C12H12N2Te2 (P-1): theory against experiment

Volume. Calculations give 11.19 Å³/atom with r2SCAN+rVV10, 10.95 Å³/atom with PET-OMat-S+D3(BJ) (machine-learned potential), 11.27 Å³/atom with r2SCAN+D3(BJ), 11.42 Å³/atom with r2SCAN+D3(BJ)-ATM+SOC, 10.57 Å³/atom with PET-OMAD-S+D3(BJ) (machine-learned potential), 11.71 Å³/atom with HSE06+D3, 11.27 Å³/atom with rVV10, 11.41 Å³/atom with PET-MAD-S 1.6+D3(BJ) (machine-learned potential), 11.41 Å³/atom with r2SCAN+D3(BJ)-ATM, 10.5 Å³/atom with LDA and 11.19 Å³/atom with HSE06+D3(BJ). Experiment gives 11.63 Å³/atom (93 K, diffraction).